DFT results

According to PET-MAD-S 1.6 (machine-learned potential), In3PAsN in Imm2, No. 44 has an atomic volume of 23 Å³ per atom.

According to r²SCAN, Mg2HfO4 in C2/m has an atomic volume of 13 Å³ per atom.

At the GFN1-xTB (tight binding) level, In2Ga5AlP8 in P3m1, No. 156 shows an atomic volume of 23 Å³ per atom.

At the optPBE-vdW level, CdAs2 in I4_122, No. 98 ((110)-plane biaxial strain: -3%) shows an atomic volume of 26 Å³ per atom.

At the HSE level, Li4SrSb2 in R-3m shows an atomic volume of 23 Å³ per atom.

At the DFT-LDA level, Na2Ga2SeTe3 in C2, No. 5 shows an atomic volume of 30 Å³ per atom.

At the GGA-PBEsol level, SrMgCd2Zn2 in P-3m1 shows an atomic volume of 23 Å³ per atom.

Experimentally, V2O5 (Pmmn) has a volume of 12.80 Å³/atom (292 K, diffraction). According to HSE06+D3(BJ), alpha-V2O5 has an atomic volume of 12 Å³ per atom.

At the PET-OMAD-S (machine-learned potential) level, Zr3As4 in I-43d, No. 220 shows an atomic volume of 19 Å³ per atom.

According to DFT-LDA, ZrPtIn in F-43m, No. 216 has an atomic volume of 21 Å³ per atom.

Experimentally, BaHgS2 (Pmc21) has a volume of 27.86 Å³/atom (296 K, diffraction). At the r²SCAN level, BaHgS2 in R-3m shows an atomic volume of 39 Å³ per atom.

According to PET-MAD-S 1.6 (machine-learned potential), KRb3Ag4Se4 in I4mm has an atomic volume of 28 Å³ per atom.

At the GGA-PBEsol level, MgZr3 in Cmcm, No. 63 shows an atomic volume of 22 Å³ per atom.

When unstrained Cd (P63/mmc) is measured, the volume is 21.59 Å³/atom (diffraction). According to HSE, hcp Cd (-0.75% axial strain in the [11-20] direction) has an atomic volume of 22 Å³ per atom.

In experiments on P (P-1) at ambient pressure, the volume is 26.47 Å³/atom (158 K, diffraction). According to rVV10, beta-white P (at a pressure of 0.5 GPa) has an atomic volume of 25 Å³ per atom.

According to SG4, Mg5STe4 in I-4, No. 82 has an atomic volume of 31 Å³ per atom.